Calculated properties

compound & space group & system & theory & mean atomic volume [Å³ per atom] & observed \\
\hline
Cu3SbS2Te2 & Cmm2 & - & PBEsol & 21.5 & - \\
orthorhombic Y$_3$Au$_3$Ag$_3$Al$_2$Ga & Imm2 & +3.6% uniaxial strain parallel to [001] & PBEsol & 19.2 & - \\
trigonal Pt$_3$Au$_2$ & P-3m1 & - & MS0 & 15.5 & - \\
RbMgN3O6 & R3 & - & SevenNet-0 (machine-learned potential) & 13.9 & - \\
tetragonal Sc$_3$Zr & P4/mmm & - & SCAN+rVV10 & 24.1 & - \\
delafossite AgInO2 & R-3m & -2% uniaxial strain along [11-20] & HSE06 & 14.7 & unstrained AgInO2 (R-3m): volume 14.63 Å³/atom (diffraction) \\
tetragonal Cu$_2$AuSbSe$_4$ & I-42m & - & HISS & 23.9 & - \\
CsNa2BN2 & I4/mmm & - & PET-OMAD-S (machine-learned potential) & 16.5 & - \\
rutile SnO$_2$ & - & - & MS2 & 12.1 & volume 11.97 Å³/atom (diffraction) \\
monoclinic Gd$_4$O$_4$SeS & C2/m & - & MACE-MPA-0 (machine-learned potential) & 17.8 & - \\
Mg2La3Zn & Cmmm & - & optB88-vdW & 29.0 & - \\
V2Ru3Zn & P4/mmm & - & PBEsol & 13.1 & - \\
Zr6WPt & I4/mmm & - & vdW-DF-cx & 20.1 & - \\
trigonal Ti$_2$C & R-3m & - & PBEsol & 12.8 & - \\
tetragonal Ga$_3$BP$_4$ & P-4m2 & - & PET-MAD-S 1.6+D3(BJ) (machine-learned potential) & 17.6 & - \\
tetragonal AuLiCuPSe$_4$ & I-4 & +0.5% uniaxial strain parallel to [001] & SCAN0 & 21.7 & - \\
monoclinic Ti$_4$RuIrSi$_4$ & C2/m & - & vdW-DF2 & 15.7 & - \\
trigonal Ti$_6$N & P-31m & biaxial ε$_∥$ = +1%, (0001) plane & PET-OMat-S (machine-learned potential) & 15.7 & - \\
BaSrSeSO8 & P3m1 & - & PBEsol & 17.6 & - \\
orthorhombic Pt$_2$PdB & Imma & - & HSE12s & 13.6 & - \\
LaAuS2 & P21/m & +1.2% uniaxial strain along [100] & PBEsol & 30.5 & - \\
CoPdSn2 & P-3m1 & - & r²SCAN & 18.3 & - \\
tetragonal BaCa$_2$LaNi & P4/mmm & - & HISS & 38.2 & - \\
GaPS2TeSe & P1 & - & SCAN+rVV10 & 25.9 & - \\
β-cristobalite SiO$_2$ & I-42d & biaxial ε$_∥$ = +3%, (110) plane & PBEsol & 16.0 & unstrained SiO2 (P3121): volume 12.58 Å³/atom (diffraction) \\
trigonal K$_3$Ta$_2$BiO$_9$ & P-3m1 & biaxial ε$_∥$ = +0.75%, (0001) plane & PBEsol & 13.3 & - \\
MoN2 & P-6m2 & at 4 GPa & PBEsol & 9.2 & - \\
tetragonal Hf$_2$GaSb$_3$ & P-4m2 & - & OFR2 & 21.6 & - \\
CuRh4Ti5 & P4/mmm & - & PBEsol & 14.4 & - \\
orthorhombic MgHfGeO$_5$ & Cmc2$_1$ & - & TM & 12.0 & - \\
HfOTe & P4/nmm & - & PBEsol & 19.1 & - \\
Mg3HgS2Se2 & R3m & - & PBEsol & 25.0 & - \\